{"compound": "Sn2HfGe3Se12", "space_group": "P1", "method": "r2SCAN meta-GGA", "calculated direct band gap [eV]": 1.566}
{"compound": "monoclinic Sn4Se3SC4N4F4", "space_group": "Pm, #6", "system": "+1.5% biaxial strain parallel to (001)", "method": "B3PW91", "calculated direct band gap [eV]": 4.002}
{"compound": "triclinic SrC2 (strontium carbide)", "space_group": "P-1, #2", "system": "at the lattice parameters of CaC2", "method": "HSE06@PBE", "calculated direct band gap [eV]": 3.025}
{"compound": "Cl3F", "space_group": "Cmc21", "method": "rev-vdW-DF2", "calculated direct band gap [eV]": 2.232}
{"compound": "monoclinic ordered BeGeP1.5Sb0.5", "space_group": "C2, #5", "method": "HSE06 hybrid DFT", "calculated direct band gap [eV]": 1.425, "harmonic mean of the directional hole effective masses [m0]": 0.218}
{"compound": "monoclinic In2BaO4", "space_group": "P21/m, #11", "system": "-0.8% biaxial strain parallel to (100)", "method": "TPSSh", "calculated direct band gap [eV]": 3.421, "expt.": "unstrained In2BaO4 (monoclinic, P21/c): band gap = 2.8 eV (powder, diffuse reflectance)"}
{"compound": "monoclinic ordered ZnSe0.25Te0.5S0.25", "space_group": "Cm, #8", "system": "uniaxial [001] strain of +1.6%, laterally clamped", "method": "HSE06 hybrid DFT", "calculated direct band gap [eV]": 1.758, "harmonic mean of the directional hole effective masses [m0]": 0.345, "elastic strain energy [meV/atom]": 1.603, "longitudinal stress in uniaxial tension (+) or compression (−) [GPa]": 1.411}
{"compound": "orthorhombic ZrSi2O6", "space_group": "C222, #21", "system": "P = 5 GPa", "method": "DFT (PBEsol)", "calculated direct band gap [eV]": 5.330}
{"compound": "monoclinic ordered AgCNTe0.75S0.25", "space_group": "Pm, #6", "system": "+3% biaxial strain parallel to (001)", "method": "HSE06 hybrid DFT", "calculated direct band gap [eV]": 2.648, "median of the optical transition energies [eV]": 6.391}
{"compound": "monoclinic SrRaO4", "space_group": "C2/m, #12", "system": "P = 12 GPa", "method": "HSE06 hybrid DFT", "calculated direct band gap [eV]": 4.295}
{"compound": "rhombohedral ordered Cd0.625Hg0.375Se0.75Te0.25", "space_group": "R3m, #160", "method": "HISS", "calculated direct band gap [eV]": 0.540}
{"compound": "monoclinic AuIrS4", "space_group": "P2/m, #10", "method": "PBE0", "calculated direct band gap [eV]": 2.235}
{"compound": "trigonal GaBN2", "space_group": "P3m1, #156", "system": "+1% biaxial strain parallel to (0001)", "method": "SCAN", "calculated direct band gap [eV]": 3.610}
{"compound": "orthorhombic Ga2Te5 (digallium pentatelluride)", "space_group": "Cmc21, #36", "system": "uniaxial [100] strain of +1.6%", "method": "N12", "calculated direct band gap [eV]": 0.755, "expt.": "Ga2Te5 (I4/m): smallest direct gap = 1.36 eV (film, optical absorption corrected for scattering)"}
{"compound": "orthorhombic Al2GaIn3P6", "space_group": "C222, #21", "method": "GW (G0W0 from HSE06)", "calculated direct band gap [eV]": 2.452}
{"compound": "triclinic C4H6N4O3Se2", "space_group": "P-1, #2", "system": "-1.6% biaxial strain parallel to (100)", "method": "HSE06+D3(BJ)", "calculated direct band gap [eV]": 4.258}